DFT results

We ran GGA-PBE on GaAl5P6 [Cm] and found that its unit-cell edge length a is 14.43 Å, its b-axis length is 3.889 Å and its c-axis length is 9.271 Å. We ran rev-vdW-DF2 on monoclinic MoSeTe3W [C2/m] and found that its unit-cell edge length a is 28.44 Å, its b-axis length is 3.479 Å, its c-axis length is 6.016 Å, its crystal density is 8.443 g/cm^3, its average nearest-neighbor distance ⟨dNN⟩ is 2.640 Å and its interaxial angle β in the conventional cell is 101.4 °. When monoclinic silver(I) carbonate is calculated with r²SCAN, the unit-cell edge length a is 3.174 Å, the b-axis length is 9.659 Å, the c-axis length is 4.907 Å, the crystal density is 6.101 g/cm^3, the average nearest-neighbor distance ⟨dNN⟩ is 1.599 Å and the interaxial angle β in the conventional cell is 93.63 °. When Ag2CO3 (P21/m) is measured, a = 4.852, b = 9.553, c = 3.255 Å (diffraction structure refinement, on the paper's own axes) and the density is 6077 kg/m³ (298 K). When CaLa2S4 [I-42d] is calculated with r²SCAN, the unit-cell edge length a is 8.685 Å and the c-axis length is 8.742 Å. When VSiC2 [R3m] is calculated with GGA-PBEsol, the unit-cell edge length a is 3.090 Å and the c-axis length is 15.79 Å. We ran GGA-PBEsol on orthorhombic Ag2Li3Mg3 [Amm2] and found that its unit-cell edge length a is 4.803 Å, its b-axis length is 5.845 Å and its c-axis length is 10.27 Å. We ran PBE+D3(BJ) on trigonal MoS4W [P-3m1] and found that its unit-cell edge length a is 3.151 Å and its c-axis length is 24.20 Å. When Si2CN4 [Aea2] is calculated with GGA-PBE, the unit-cell edge length a is 5.528 Å, the b-axis length is 14.01 Å and the c-axis length is 4.896 Å. In experiments on it, a = 5.44, b = 13.58, c = 4.81 Å (powder, diffraction, on the paper's own axes). We ran GGA-PBE on substitutional antimony on the sulfur site (next to 2 Cd and 2 Hg) in monoclinic Cd2HgS3 [Cm] (1 out of 15) and found that its unit-cell edge length a is 7.351 Å, its b-axis length is 12.64 Å, its c-axis length is 4.217 Å, its mean distance between the dopant and its 4 nearest neighbours is 2.743 Å and its relative change in volume per atom is 2.111 %. We ran GGA-PBE on hexagonal MoN2W [P6_3/mmc] and found that its unit-cell edge length a is 2.863 Å and its c-axis length is 11.48 Å. When monoclinic Sc4Se3Te3 [P2/m] is calculated with PBE+D3(BJ), the unit-cell edge length a is 6.842 Å, the b-axis length is 3.944 Å, the c-axis length is 9.845 Å, the crystal density is 5.120 g/cm^3, the average nearest-neighbor distance ⟨dNN⟩ is 2.705 Å and the interaxial angle β in the conventional cell is 102.6 °. When substitutional germanium on the silicon site (4-fold site) in monoclinic O4Se2Si3 [C2] (1 out of 9) is calculated with GGA-PBE, the unit-cell edge length a is 5.299 Å, the b-axis length is 10.50 Å, the c-axis length is 5.934 Å, the mean distance between the dopant and its 2 nearest neighbours is 1.810 Å and the relative change in volume per atom is 0.922 %. When substitutional carbon on the nitrogen site (site 2 of 3) in monoclinic B4N3P [Cm] (1 out of 12) is calculated with GGA-PBE, the unit-cell edge length a is 9.168 Å, the b-axis length is 2.687 Å, the c-axis length is 4.844 Å, the mean distance between the dopant and its 4 nearest neighbours is 1.635 Å and the relative change in volume per atom is 0.038 %. When substitutional aluminum on the silicon site (site 2 of 2) in tetragonal HfO8Si2Zr [I-4m2] (1 out of 6) is calculated with GGA-PBEsol, the unit-cell edge length a is 6.613 Å, the c-axis length is 6.042 Å, the mean distance between the dopant and its 4 nearest neighbours is 1.740 Å and the relative change in volume per atom is 1.102 %. We ran GGA-PBEsol on SnSiO4 [Cmmm] and found that its unit-cell edge length a is 6.271 Å, its b-axis length is 6.433 Å, its c-axis length is 2.953 Å, its crystal density is 5.877 g/cm^3, its average nearest-neighbor distance ⟨dNN⟩ is 1.838 Å and its mean Si–neighbor distance (6 nearest neighbors) is 1.830 Å. We ran GGA-PBE on trigonal AlAsIn2Sb2 [P3m1] and found that its unit-cell edge length a is 4.493 Å and its c-axis length is 11.01 Å. We ran r²SCAN on rhombohedral C2TiZr [R-3m] and found that its unit-cell edge length a is 3.211 Å and its c-axis length is 15.65 Å. When N substituting for S in LaSO [Cmce] (12.5% N) is calculated with GGA-PBEsol, the unit-cell edge length a is 13.12 Å, the b-axis length is 5.827 Å, the c-axis length is 5.829 Å, the mean dopant–nearest-neighbour distance is 1.663 Å and the relative change in volume per atom is -1.821 %. We ran GGA-PBEsol on substitutional bismuth on the germanium site in hexagonal Ge3N8Si3 [P-6] (1 out of 6) and found that its unit-cell edge length a is 7.935 Å, its c-axis length is 3.040 Å, its mean distance between the dopant and its 4 nearest neighbours is 2.135 Å and its relative change in volume per atom is 4.087 %. We ran GGA-PBEsol on substitutional zinc on the thallium site in hexagonal Mo3Te3Tl [P6_3/m] (1 out of 4) and found that its unit-cell edge length a is 9.328 Å, its c-axis length is 4.571 Å, its mean distance between the dopant and its 9 nearest neighbours is 3.473 Å and its relative change in volume per atom is -1.292 %. We ran GGA-PBE on tetragonal CuLa2Si [P4/mmm] and found that its unit-cell edge length a is 3.639 Å, its c-axis length is 7.528 Å, its crystal density is 6.153 g/cm^3, its average nearest-neighbor distance ⟨dNN⟩ is 3.184 Å and its separation of the closest pair of atoms is 3.179 Å. When LiPt2Sn [P63/mmc] is calculated with GGA-PBE, the unit-cell edge length a is 4.506 Å, the c-axis length is 8.218 Å, the crystal density is 11.85 g/cm^3, the average nearest-neighbor distance ⟨dNN⟩ is 2.706 Å and the separation of the closest pair of atoms is 2.692 Å. We ran GGA-PBEsol on substitutional zinc on the gallium site (site 3 of 3) in trigonal Al2Ga3InSb6 [P3m1] (1 out of 9) and found that its unit-cell edge length a is 4.375 Å, its c-axis length is 21.45 Å, its mean distance between the dopant and its 4 nearest neighbours is 2.616 Å and its relative change in volume per atom is -0.796 %. We ran GGA-PBE on orthorhombic Mo3Ru5 [Pmm2] (biaxially strained by +3% in the (001) plane ({10-10} in parent hexagonal indices)) and found that its unit-cell edge length a is 2.857 Å, its b-axis length is 9.055 Å and its c-axis length is 4.644 Å. When substitutional germanium on the phosphorus site (next to 3 Ga and 1 In) in monoclinic Ga2InP3 [Cm] (-3.6% equibiaxial strain in (11-20) ∥ cubic {110}, replacing 1 in every 12) is calculated with GGA-PBE, the unit-cell edge length a is 6.677 Å, the b-axis length is 4.131 Å, the c-axis length is 9.479 Å, the mean distance between the dopant and its 4 nearest neighbours is 2.464 Å and the relative change in volume per atom is 0.819 %. When substitutional gold on the ruthenium site (next to 6 Pt and 6 Ru) in rhombohedral PtRu2 [R32] (1 out of 16) is calculated with r²SCAN, the unit-cell edge length a is 4.750 Å, the c-axis length is 13.18 Å, the mean distance between the dopant and its 12 nearest neighbours is 2.769 Å and the relative change in volume per atom is 1.278 %. When orthorhombic NbO4Ti [Cmmm] is calculated with GGA-PBE, the unit-cell edge length a is 6.683 Å, the b-axis length is 6.822 Å, the c-axis length is 2.987 Å, the crystal density is 4.994 g/cm^3, the average nearest-neighbor distance ⟨dNN⟩ is 2.005 Å and the separation of the closest pair of atoms is 1.990 Å. We ran GGA-PBEsol on substitutional fluorine on the oxygen site (site 7 of 8) in trigonal MgO8Zn7 [P3m1] (1 out of 24) and found that its unit-cell edge length a is 3.249 Å, its c-axis length is 20.91 Å, its mean distance between the dopant and its 4 nearest neighbours is 2.172 Å and its relative change in volume per atom is 1.325 %. When ZrO2 [Pca21] is calculated with GGA-PBE, the unit-cell edge length a is 5.324 Å, the b-axis length is 5.102 Å, the c-axis length is 5.130 Å, the crystal density is 5.874 g/cm^3, the average nearest-neighbor distance ⟨dNN⟩ is 2.077 Å and the separation of the closest pair of atoms is 2.047 Å. In the lab, it shows a = 5.26, b = 5.068, c = 5.077 Å (diffraction, on the paper's own axes). In the lab, ZrO2 (monoclinic, P21/c) shows a density of 5.82 g/cm³. When substitutional nitrogen on the oxygen site (site 3 of 5) in monoclinic HfO5W [Pm] (ε_biaxial = +2%, strain plane (100) in the ordered-cell basis, N doping level 5%) is calculated with GGA-PBE, the unit-cell edge length a is 3.904 Å, the b-axis length is 3.902 Å, the c-axis length is 6.794 Å, the mean distance between the dopant and its 2 nearest neighbours is 1.899 Å and the relative change in volume per atom is 0.126 %. When substitutional indium on the aluminum site (10-fold site) in rhombohedral Al4CuRu [R-3m] (1 out of 16) is calculated with GGA-PBEsol, the unit-cell edge length a is 4.090 Å, the c-axis length is 20.49 Å, the mean distance between the dopant and its 10 nearest neighbours is 2.804 Å and the relative change in volume per atom is 1.536 %. When Cl substituting for N (next to 2 Hf and 4 Zr) in HfZr4N5 [I4/m] (1 in 20) is calculated with GGA-PBE, the unit-cell edge length a is 7.311 Å, the c-axis length is 4.625 Å, the mean distance between the dopant and its 6 nearest neighbours is 2.554 Å and the relative change in volume per atom is 2.631 %.